Simulation summary

Formula	Space group	Case	Method	Remark	Result	expt.
ordered K₂S₀.₅Se₀.₅	R3̄m	-	PET-OMAD-S+D3(BJ) (machine-learned potential)	-	wavenumber of the lowest-lying optical phonon at the Brillouin zone centre (negative if imaginary) 59.69 cm^-1	-
Al5P2AsSb2	R3m	-	r²SCAN	-	cell volume per atom 24 Å³/atom	-
ordered BaGaAlSe₃.₅S₀.₅	Cm	-	DFT-LDA	doubtful: it includes the strain energy of another functional's geometry	formation energy -1.2 eV/atom	-
MgZnAsI	R3̄m	-	HSE06+D3	without LO-TO splitting	highest Γ-point phonon frequency 293 cm^-1	-
AuAs	P-3m1	-	HSE	-	calculated band-gap energy 0.0 eV	-
SnGe₇Si₄	P1	+1.6% biaxial strain in the (001) plane, other dimensions held	GGA-PBEsol	-	wavenumber of the lowest-lying optical phonon at the Brillouin zone centre (negative if imaginary) 61.58 cm^-1	-
ordered Fr₃OI₀.₅Br₀.₅	P6̄m2	-	HSE12	-	calculated band-gap energy 2.7 eV	-
ordered PtS₀.₅Se₀.₅	P4̄m2	-2% uniaxial strain along [110]	r²SCAN	-	strain energy 0.861 meV atom⁻¹; σ_uniaxial (tensile > 0) -0.665 GPa	-
MgZrN₂	R3̄m	-3% biaxial strain in the (0001) plane, other dimensions held	AM05	-	calculated direct gap Eg,dir 1.703 eV	-
LuCu4In	F-43m	-	PBEsol+SOC	-	D(E) averaged from about 0.2 eV below to about 0.2 eV above EF 0.113 states/eV per atom	-
Ni₂GaSb	P6̄m2	-	r²SCAN	-	formation energy -0.2 eV/atom	-
Sc₂HfGa₅	I4mm	-	optB88-vdW	doubtful: it includes the strain energy of another functional's geometry	formation energy -0.5 eV/atom	-
Mg6In2N	Fm-3m	-	WC	-	wavenumber of the lowest-lying optical phonon at the Brillouin zone centre (negative if imaginary) 86.64 cm^-1	-
Ra₂LuBiO₆	C2/m	on the lattice of Ra2LaBiO6	r²SCAN	doubtful	low-frequency dielectric constant 40	-
NiAgC4N4	Cmcm	-	r2SCAN+D3(BJ)	-	cell volume per atom 16 Å³/atom	-
2H-CdI₂	-	-	HSE	-	calculated band-gap energy 3.3 eV	band gap = 3.48 eV (an indirect gap, at 77 K, by optical absorption, on a single crystal)
TiAgAl	Immm	-	GGA-PBEsol	-	cell volume per atom 16 Å³/atom	-
Na₂Li₂HfO₄	C2/m	-	GGA-PBEsol	-	average electron effective mass 0.55 m₀	-
zinc blende AlP	F4̄3m	+2.4% uniaxial strain along [111]	r²SCAN	-	low-frequency dielectric constant 10	unstrained AlP (F-43m): static permittivity = 9.8 (300 K)
TaAlRu₃	Cmcm	-	r²SCAN	without LO-TO splitting	highest Γ-point phonon frequency 337 cm^-1	-
ordered Na₀.₅Rb₀.₅LaTe₂	P2/m	-	B3LYP	-	calculated direct gap Eg,dir 2.791 eV; shear modulus (VRH average) 13.29 GPa; Young's modulus (Voigt–Reuss–Hill average) 33.62 GPa; Poisson's ratio (Hill) 0.265; isotropic aggregate VP 3.007 km s⁻¹; aggregate shear-wave velocity VS 1.701 km s⁻¹	-
PtTe₅	Cmmm	-	optPBE-vdW	-	wavenumber of the lowest-lying optical phonon at the Brillouin zone centre (negative if imaginary) 42.49 cm^-1	-
TiNbSi₂As₂	P4mm	-	HSE	-	cell volume per atom 16 Å³/atom	-
NiAl₄Sn	P4/mmm	-	PET-OMat-S (machine-learned potential)	without LO-TO splitting	highest Γ-point phonon frequency 372 cm^-1	-
Zr₄RuPd	P4/mmm	-	WC	-	D(E) averaged from about 0.2 eV below to about 0.2 eV above EF 0.843 states/eV per atom	-
ordered CsLaS₀.₅Se₁.₅	P3m1	+0.75% biaxial strain in the (0001) plane	rMS-RPBEl	-	cell volume per atom 37 Å³/atom	-
WTa₂S₅Te	Cm	-	rVV10	-	D(E) averaged from about 0.2 eV below to about 0.2 eV above EF 0.471 states/eV per atom	-
AlNbPt₂	P4/mmm	-	GGA-PBEsol	-	calculated band-gap energy 0.0 eV	-
Rh₂Cu₃	R3̄m	+1.5% biaxial strain in the (0001) plane, other dimensions held	r2SCAN+SOC	-	D(E) averaged from about 0.2 eV below to about 0.2 eV above EF 0.881 states/eV per atom; strain energy 8.293 meV atom⁻¹; average in-plane stress (tensile positive) 6.665 GPa	-
Cd4SnSe5	I4/mmm	-	PET-MAD-S 1.6 (machine-learned potential)	-	wavenumber of the lowest-lying optical phonon at the Brillouin zone centre (negative if imaginary) 32.56 cm^-1	-
ordered In₀.₂Al₀.₈P₀.₈Sb₀.₂	R3m	on the lattice of InAl4P4As	GGA-PBEsol	doubtful: the gap is so narrow that the bands may be crossed or inverted	calculated band-gap energy 0.1 eV	-
Cd2GeSiAs4	I-4	-	r²SCAN	-	average electron effective mass 0.05 m₀	-